Calculated properties

compound & symmetry & functional & remark & cell volume per atom [Å³/atom] & measured \\
\hline
CaZnO2 & #166 & PET-MAD-S 1.6 (machine-learned potential) & - & 11.6 & - \\
C3Si3N8 & #6 & SevenNet-l3i5 (machine-learned potential) & - & 8.4 & - \\
hexagonal GaTe & - & rev-vdW-DF2 & - & 30.8 & GaTe (C2/m): volume = 29.94 Å³/atom (diffraction) \\
MgPb & #51 & EAM (force field) & doubtful: it relaxed to a cell whose proportions differ from the given one's by over 8% & 25.7 & - \\
HfZr2N3 & #12 & PET-MAD-S 1.6 (machine-learned potential) & - & 12.0 & - \\
ZrTi2N3 & #71 & GGA-PBE & - & 10.5 & - \\
PtCoCu6 & #123 & EAM (force field) & - & 11.7 & - \\
ordered PbS0.5Se0.5 & #166 & PET-OMat-S (machine-learned potential) & - & 28.5 & - \\
Be2SiGeAs4 & #82 & GGA-PBEsol & - & 19.2 & - \\
BaSrHf2O6 & #225 & GGA-PBE & - & 14.7 & - \\
Sc8YGaN10 & P2/m & GGA-PBEsol & - & 11.4 & - \\
MnZnOTe & #156 & SevenNet-l3i5 (machine-learned potential) & - & 21.1 & - \\
monoclinic Ga2S3 & #9 & PET-OMat-S (machine-learned potential) & - & 22.9 & volume = 21.34 Å³/atom (294 K, diffraction) \\
Hf2ZrTiN4Br4 & #42 & MACE-MPA-0+D3(BJ) (machine-learned potential) & - & 20.2 & - \\
RuNiSi4 & #12 & MACE-MPA-0 (machine-learned potential) & - & 14.1 & - \\
β-Co & - & GGA-PBEsol & - & 10.4 & volume = 11.13 Å³/atom (291 K, diffraction) \\